DFT results

compound; symmetry; case; method; remark; highest-frequency Γ mode without LO–TO splitting [1/cm]; experiment
stannite-type CZTSe; -; under uniaxial strain of -2.4% in the [110] direction; PBEsol; without LO-TO splitting; 227; unstrained Cu2ZnSnSe4 (I-4): highest zone-centre phonon = 236 cm⁻¹ (powder, Raman)
monoclinic TaW2Ru; Pm; -; PET-OMAD-S (machine-learned potential); without LO-TO splitting; 207; -
SiSn; Cm; at 3 GPa; r²SCAN; without LO-TO splitting; 482; -
tetragonal Mn2RuAl3; P4/mmm; -; PBEsol; without LO-TO splitting; 352; -
RuPtP; F-43m; -; SOGGA; without LO-TO splitting; 338; -
monoclinic BaSr2NiO4; C2/c; at a pressure of 7.5 GPa; r²SCAN; without LO-TO splitting; 669; -
ZrTiO4Br4; C2; -; MACE-MPA-0+D3(BJ) (machine-learned potential); without LO-TO splitting; 892; -
orthorhombic Ca4TeSeF4; Cmmm; -; r²SCAN; without LO-TO splitting; 374; -
orthorhombic MgSiPBi; I212121; -; BEEF-vdW; without LO-TO splitting; 394; -
monoclinic Ba4P2ClBr; P2/m; -; r²SCAN; without LO-TO splitting; 235; -
Au4Si; I-42m; -3% uniaxial strain along [110]; PET-OMat-S (machine-learned potential); without LO-TO splitting; 298; -
rhombohedral Cu2GeCl6; R-3; -; r2SCAN+D3(BJ); without LO-TO splitting; 294; -